Computed values

Formula, Space group, System, Functional, Remark, Result, expt.
Hf3Ti2CrN6, Pm, -, r²SCAN, "doubtful: the run may have ended in a false, metastable or unconverged electronic or spin state", density of electronic states g(E) within roughly 0.4 eV on either side of the Fermi level 0.390 states/eV per atom; degree of spin polarisation around EF 0.09 %; maximum local spin moment 0.637 μB, -
Pb3CdSeTe3, Pmmm, -3.6% uniaxial strain along [010], LDA, -, mean atomic volume 28.5 A^3/atom, -
Ba2O6SnTi, "P4/mmm, no. 123", "uniaxial strain ∥ [110]: +4.5%, transverse dimensions constant", LAK, -, strain energy Es 23.83 meV atom⁻¹; uniaxial stress (tension positive) 12.28 GPa, -
AlN2Y, "P4/mmm, no. 123", cell parameters taken from ScAlN2, GW (G₀W₀@PBE), -, computed band gap Eg 0.70 eV, -
Cd2GeO6Sn, "R3, no. 146", P = 16 GPa, PET-OMAD-S (machine-learned potential), -, mean atomic volume 10.5 A^3/atom, -
AlMoC2, R-3m, at 9 GPa, SCAN, -, density of electronic states g(E) within roughly 0.2 eV on either side of the Fermi level 0.357 states/eV per atom; Fermi velocity averaged over the Fermi surface 5.056 10⁵ m/s, -
BaCrSb2, I4/mmm, -, MACE-MPA-0 (machine-learned potential), -, mean atomic volume 31.1 A^3/atom, -
rock-salt vanadium(III) nitride, "Fm-3m, no. 225", -, GFN1-xTB (tight binding), without LO-TO splitting, highest optical phonon frequency at Γ 351 1/cm, -
zinc selenite, "Pbca, no. 61", -, PBE, -, hole conductivity effective mass (directional harmonic mean) 2.738 m0, -
MnSi2, I4/mcm, -, LDA, -, C33 394.4 GPa; C44 106.5 GPa; Poisson's ratio νH in the Hill approximation 0.241; longitudinal wave speed cL in a polycrystal 8.513 km/s; transverse acoustic velocity vT in polycrystalline form 4.970 km/s; elastic Debye temperature θD 717.6 K, -
CuAu-ordered AISe, "P-4m2, no. 115", -, r²SCAN, -, lowest zone-center optical phonon frequency (negative if imaginary) 31.58 1/cm, -
wurtzite InN, P63mc, +2% biaxial strain in the (10-10) plane, SevenNet-l3i5+D3(BJ) (machine-learned potential), -, strain energy Es 8.000 meV atom⁻¹; mean in-plane normal stress in the tension-positive convention 4.018 GPa, -
rock-salt SnS, Fm-3m, -, SevenNet-l3i5 (machine-learned potential), -, longitudinal wave speed cL in a polycrystal 4.175 km/s; transverse acoustic velocity vT in polycrystalline form 2.094 km/s; elastic Debye temperature θD 239.2 K, "SnS (Pnma): longitudinal speed of sound 3715 m/s (ultrasonic pulse echo), transverse speed of sound 1701 m/s (ultrasonic pulse echo), Debye temperature 198 K (from elastic constants, ultrasonic pulse echo)"
FePtNi2, Pmma, -, PBEsol, -, formation energy from the elements -0.13 eV per atom, -
fcc copper, -, +1% uniaxial strain parallel to [111], PW91, -, mean atomic volume 11.8 A^3/atom, unstrained Cu (Fm-3m): volume 11.81 Å³/atom (diffraction)
silver aluminum disulfide, "P3m1, no. 156", +1% uniaxial strain parallel to [1-100], PET-MAD-S 1.6 (machine-learned potential), -, mean atomic volume 18.5 A^3/atom, unstrained AgAlS2 (P3m1): volume 18.14 Å³/atom (diffraction)